First-principles data

Q: What does r2SCAN+rVV10 give for a Na dopant on a Pb site in rock-salt PbSe (3.7% Na-doped)?
A: The calculated widest band gap in the vicinity of the Fermi level is 0.655 eV and the calculated HOMO-LUMO energy gap ΔE_HL is 0.000 eV.
Measurements on undoped PbSe (cubic, Fm-3m) find a band gap of 0.28 eV (298 K).

Q: What does DFT-PBEsol give for ε-InSe in P-6m2, No. 187?
A: The calculated widest band gap in the vicinity of the Fermi level is 0.305 eV and the calculated HOMO-LUMO energy gap ΔE_HL is 0.305 eV.
Measurements on it find a band gap of 1.31 eV (4 K, near-band-edge photoluminescence peak).

Task: estimate the DFT-r2SCAN result for an As dopant on a P site in Sr2CuP2O8 in C2/m, No. 12 (1 of 4 replaced) (remark: not the ground state).
Answer: calculated widest band gap in the vicinity of the Fermi level 2.052 eV and calculated HOMO-LUMO energy gap ΔE_HL 1.364 eV

Q: What does M06-SX give for a neutral S monovacancy in GaSI in Pmn21, No. 31 (36-atom supercell) (remark: doubtful)?
A: The calculated widest band gap in the vicinity of the Fermi level is 0.962 eV.

Task: estimate the HSE12 result for chalcopyrite CuGaTe2 in I-42d.
Answer: calculated widest band gap in the vicinity of the Fermi level 1.760 eV and calculated HOMO-LUMO energy gap ΔE_HL 1.760 eV
As measured, it has a band gap of 1.18 eV (chalcopyrite).

Task: estimate the WC result for a Lu dopant on a Sr site in double perovskite Sr2CaMoO6 (1 of 8 replaced).
Answer: calculated widest band gap in the vicinity of the Fermi level 2.405 eV and calculated HOMO-LUMO energy gap ΔE_HL 0.000 eV
When undoped Sr2CaMoO6 (P21/c) is measured, the band gap is 2.7 eV (powder, diffuse reflectance).

Q: What does DFT-PBEsol give for a Ge dopant on an O site in BaWO4 in C2/c, No. 15 (1 of 16 replaced) (remark: doubtful: the cells may differ in a second way, such as a distortion that only some of them made, so their differences needn't come from the stated change)?
A: The calculated widest band gap in the vicinity of the Fermi level is 1.446 eV and the calculated HOMO-LUMO energy gap ΔE_HL is 0.961 eV.

Q: What does DFT-PBEsol give for Zr2TiGeO8 in I-4, No. 82?
A: The calculated widest band gap in the vicinity of the Fermi level is 3.215 eV and the calculated HOMO-LUMO energy gap ΔE_HL is 3.215 eV.

Task: estimate the DFT-HSE06 result for Rb2InBiBr6 in R3, No. 146.
Answer: calculated widest band gap in the vicinity of the Fermi level 1.996 eV and calculated HOMO-LUMO energy gap ΔE_HL 1.996 eV

Task: estimate the DFT-PBEsol result for a Br dopant on an O site (4-fold site) in Zn3V2O8 in Cmce, No. 64 (1 of 16 replaced).
Answer: calculated widest band gap in the vicinity of the Fermi level 2.008 eV and calculated HOMO-LUMO energy gap ΔE_HL 0.149 eV
Experimentally, undoped Zn3V2O8 (Cmce) has a band gap of 2.96 eV (powder, UV-vis absorption edge with integrating sphere).

Task: estimate the DFT-HSE06 result for ZnSiN2 in I-42d.
Answer: calculated widest band gap in the vicinity of the Fermi level 4.602 eV and calculated HOMO-LUMO energy gap ΔE_HL 4.602 eV

Task: estimate the DFT-HSE06 result for a neutral S monovacancy (site 5 of 7) in MgZn7S7Te in P1, No. 1 (32-atom supercell).
Answer: calculated widest band gap in the vicinity of the Fermi level 2.342 eV and calculated HOMO-LUMO energy gap ΔE_HL 2.342 eV